Calculated properties

Formula	Space group	System	Functional	Remark	Result	observed
NbIr	Pmma	-	DFT-PBE	-	formation energy -0.47 eV/atom	-
trigonal Te	-	+3% equibiaxial strain in (0001), other strain components zero	PBE+D3(BJ)	without LO-TO splitting	highest zone-center phonon 126 cm-1	unstrained Te (crystalline tellurium, P3121): highest zone-centre phonon 142 cm⁻¹ (Raman scattering)
BiNbO4	I-4m2	under 10 GPa	DFT-PBE	-	lattice constant a 3.942 Å; lattice constant c 11.67 Å; density 6.698 g/cm³; mean distance to the nearest neighbour 2.016 Å; shortest distance from O to its first shell of neighbours 1.977 Å; longest distance from O to its first shell of neighbours 2.184 Å	BiNbO4 (phase not stated) at ambient pressure: density 7.297 g/cm³ (from XRD lattice parameters)
GeO4Sn2Zn	P4/nmm	-	DFT (LDA)	doubtful: it includes the strain energy of another functional's geometry	formation energy -1.47 eV/atom	-